{"formula": "Nb3Ru6Co2Ni", "sg": "Pmm2", "xc": "PET-OMat-S (machine-learned potential)", "volume [Å³/atom]": 14}
{"formula": "trilayer nickelate La438", "case": "(100) plane strained biaxially by +1%", "xc": "MACE-MPA-0 (machine-learned potential)", "volume [Å³/atom]": 15, "measured": "unstrained La4Ni3O8 (I4/mmm): volume = 13.72 Å³/atom (diffraction)"}
{"formula": "mercury zinc telluride (Hg2ZnTe3)", "sg": "C2, No. 5", "xc": "PET-OMat-S+D3(BJ) (machine-learned potential)", "lowest optical phonon at the zone centre (negative if imaginary) [cm⁻¹]": 29.56}
{"formula": "magnesium zinc oxide (Mg2ZnO3)", "sg": "P-3m1, No. 164", "xc": "DFT-r2SCAN", "calculated smallest direct gap [eV]": 2.873}
{"formula": "AlB7N8", "sg": "Amm2, No. 38", "xc": "DFT (LDA)", "remark": "doubtful: it includes the strain energy of another functional's geometry", "formation energy [eV/atom]": -1.4}
{"formula": "Ga2CdGeN4", "sg": "I-4, No. 82", "case": "(001) plane strained biaxially by -1.5%", "xc": "DFT-PBEsol", "energy relative to the unstrained cell [meV/atom]": 4.070, "mean in-plane stress, positive in tension [GPa]": -3.549}
{"formula": "GeSi7", "sg": "R3m", "case": "+0.8% biaxial strain in the (0001) plane", "xc": "DFT-PBEsol", "strain normal to the (0001) plane [%]": -0.349}
{"formula": "NiHfGeSi", "sg": "Pmn2_1, No. 31", "case": "(010) plane strained biaxially by -2.4%", "xc": "DFT-PBEsol", "longest distance from Ni to its first shell of neighbours [Å]": 2.572, "strain normal to the (010) plane [%]": 2.290}
{"formula": "CsCl-type CuTi", "case": "CsCl-type starting geometry", "xc": "MACE-MPA-0 (machine-learned potential)", "volume [Å³/atom]": 15, "measured": "CuTi (P4/mmm): volume = 14.08 Å³/atom (diffraction)"}
{"formula": "beta-cristobalite SiO2", "sg": "I-42d", "case": "+1.5% biaxial strain in the (001) plane, other dimensions held", "xc": "HSE06@PBE", "calculated smallest direct gap [eV]": 7.432, "measured": "unstrained SiO2 (P42/mnm): optical gap = 8.75 eV (single crystal, 290 K, optical absorption threshold)"}
{"formula": "Co5Ge2Si3", "sg": "P4/mmm, No. 123", "case": "at 6 GPa", "xc": "DFT-r2SCAN", "magnetic moment [μB/atom]": 0.4}
{"formula": "Ta3C2Si", "sg": "P6_3/mmc, No. 194", "case": "(0001) plane strained biaxially by -1%", "xc": "r2SCAN+SOC", "density of states within about 0.4 eV of the Fermi level [states/eV per atom]": 0.423}